DFT results

## chalcopyrite AgInS2 (space group I-42d)
rVV10 results
lattice parameter along the a axis: 5.957 Å
c: 11.467 Å
experiment: a = 5.828, c = 11.19 Å (chalcopyrite, L.T., 298 K)

## cubic perovskite BaSnO3
PBE results
lattice parameter along the a axis: 4.175 Å
experiment: a = 4.115 Å (cubic perovskite)

## α-ZrSi
r2SCAN0 results
lattice parameter along the a axis: 6.972 Å
b lattice parameter: 3.784 Å
c: 5.290 Å
experiment: a = 6.968, b = 3.778, c = 5.291 Å (diffraction, on the paper's own axes)

## cohenite (Fe3C)
BEEF-vdW results
lattice parameter along the a axis: 5.082 Å
b lattice parameter: 6.721 Å
c: 4.512 Å
experiment: a = 5.085, b = 6.736, c = 4.514 Å (20 K, diffraction, on the paper's own axes)

## CdI2-type CoI2
r2SCAN+D4 results
lattice parameter along the a axis: 4.026 Å
c: 6.667 Å
experiment: a = 3.96, c = 6.65 Å (CdI2 type)

## orthorhombic Ga1 Gd4 S9 Sb1 (space group Aea2)
LDA results
lattice parameter along the a axis: 13.317 Å
b lattice parameter: 13.562 Å
c: 13.846 Å
experiment: a = 13.573, b = 13.896, c = 14.098 Å (293 K, diffraction, on the paper's own axes)

## half-Heusler HfPdSn (space group F-43m)
vdW-DF2 results
lattice parameter along the a axis: 6.519 Å
experiment: a = 6.299 Å (diffraction)

## triclinic B4 K2 O7 (space group P-1)
LAK results
lattice parameter along the a axis: 6.482 Å
b lattice parameter: 9.576 Å
c: 10.396 Å
unit-cell parameter α: 89.47 °
unit-cell angle β: 77.31 °
interaxial angle gamma: 78.87 °

## Te1 Zn1
B3LYP results
lattice parameter along the a axis: 6.250 Å
experiment: a = 6.104 Å (sphalerite)

## tetragonal Eu1 Ge3 Ir1 (space group I4mm)
r2SCAN+rVV10 results
lattice parameter along the a axis: 4.406 Å
c: 10.018 Å
experiment: a = 4.43, c = 10.041 Å (tetragonal BaNiSn3-type, powder XRD)

## BaMn2Sb2 (space group I4/mmm)
r2SCAN+rVV10 results
lattice parameter along the a axis: 4.396 Å
c: 14.269 Å
experiment: a = 4.397, c = 14.33 Å (tetragonal ThCr2Si2-type, single crystal, 300 K, single-crystal XRD)

## cubic Laves phase NdIr2
r2SCAN results
lattice parameter along the a axis: 7.648 Å
experiment: a = 7.605 Å (diffraction)

## orthorhombic Gd1 Pd1 (space group Cmcm)
PBE results
lattice parameter along the a axis: 3.811 Å
b lattice parameter: 10.757 Å
c: 4.557 Å
experiment: a = 3.736, b = 10.55, c = 4.548 Å (diffraction, on the paper's own axes)

## hexagonal CuS
r2SCANh results
lattice parameter along the a axis: 3.776 Å
c: 16.334 Å
experiment: a = 3.8, c = 16.43 Å

## Cu3PS4 (space group Pmn21)
r2SCAN+D4 results
lattice parameter along the a axis: 7.183 Å
b lattice parameter: 6.261 Å
c: 6.014 Å
experiment: a = 7.282, b = 6.339, c = 6.075 Å (diffraction, on the paper's own axes)

## tetragonal As1 H6 N1 O4 (space group I-42d)
r2SCANh results
lattice parameter along the a axis: 7.564 Å
c: 7.804 Å
experiment: a = 7.694 Å (298 K)